Calculated properties

| compound | symmetry | system | theory | remark | highest phonon wavenumber at q = 0 (without LO–TO splitting) [1/cm] | observed |
|---|---|---|---|---|---|---|
| ordered SrHf0.5Ti0.5N2 | C2/m | - | SevenNet-l3i5 (machine-learned potential) | without LO-TO splitting | 576 | - |
| ordered W0.25Mo0.75S1.25Se0.75 | Pm | +6.75% shear strain between [010] and [001] | GFN1-xTB (tight binding) | doubtful: it relaxed to a cell whose proportions differ from the given one's by over 8%; without LO-TO splitting | 404 | - |
| ordered Mg0.5Zn0.5O | Cmmm | +1.6% biaxial strain in the (001) plane | PET-OMAD-S (machine-learned potential) | without LO-TO splitting | 574 | - |
| Al6Cu2Ag | P2/m | - | PET-OMAD-S (machine-learned potential) | without LO-TO splitting | 374 | - |
| Be3ZnO4 | Pm | - | PBEsol | without LO-TO splitting | 872 | - |
| PbSiP2 | P3m1 | - | PET-MAD-S 1.6 (machine-learned potential) | without LO-TO splitting | 506 | - |
| AuCu3-type Pd3La | - | - | MACE-MPA-0 (machine-learned potential) | without LO-TO splitting | 128 | - |
| TlMgH3 | Pm-3m | +2% biaxial strain in the (110) plane | PBE | without LO-TO splitting | 1082 | - |
| TaNbC2 | P-6m2 | on the lattice of TaNbN2 | PBEsol | without LO-TO splitting | 760 | - |
| layered alpha-lithium aluminate | - | +2.4% biaxial strain in the (0001) plane, other dimensions held | PBEsol | without LO-TO splitting | 684 | - |
| GaS (gallium(II) sulfide) | R-3m | -1.2% biaxial strain in the (0001) plane | SevenNet-0+D3(BJ) (machine-learned potential) | without LO-TO splitting | 346 | GaS (3R rhombohedral R-3m): highest zone-centre phonon 362 cm⁻¹ (film, Raman) |
| PbTi2ZrO6 | P4/mmm | - | SevenNet-0 (machine-learned potential) | without LO-TO splitting | 744 | - |
| Pt2Si (diplatinum silicide) | I4/mmm | +3.6% uniaxial strain along [100] | PBEsol | without LO-TO splitting | 351 | - |
| GeBi2Te4 | - | atomically thin sheet | MACE-MPA-0 (machine-learned potential) | without LO-TO splitting | 189 | - |
| CsAlBrF2 | Imm2 | - | PBE | without LO-TO splitting | 749 | - |
| Al2YTiO6 | I-42m | - | SevenNet-l3i5 (machine-learned potential) | without LO-TO splitting | 787 | - |
| ordered W0.5Mo0.5SSe | P-6m2 | -0.5% biaxial strain in the (0001) plane | PBE+D3(BJ) | without LO-TO splitting | 427 | - |
| MgZn2O3 | P-3m1 | +4.5% biaxial strain in the (0001) plane, other dimensions held | PBEsol | without LO-TO splitting | 499 | - |
| ordered Hg0.5Zn0.5S | P-3m1 | - | rev-vdW-DF2 | without LO-TO splitting | 249 | - |
| Al6CuIr | P-6m2 | - | PET-OMat-S (machine-learned potential) | without LO-TO splitting | 378 | - |
| NbTaRuO6 | C2/m | - | SevenNet-0 (machine-learned potential) | without LO-TO splitting | 725 | - |
| Sn2Ag3Li3 | Pmm2 | - | PET-OMAD-S (machine-learned potential) | without LO-TO splitting | 397 | - |
| wurtzite SiGe | P63mc | - | PBEsol | without LO-TO splitting | 404 | Si0.5Ge0.5 (diamond-type random alloy, Fd-3m): highest zone-centre phonon 490 cm⁻¹ (film, 300 K, Raman scattering) |
| V3NbC4 | Pm-3m | - | PBE | without LO-TO splitting | 708 | - |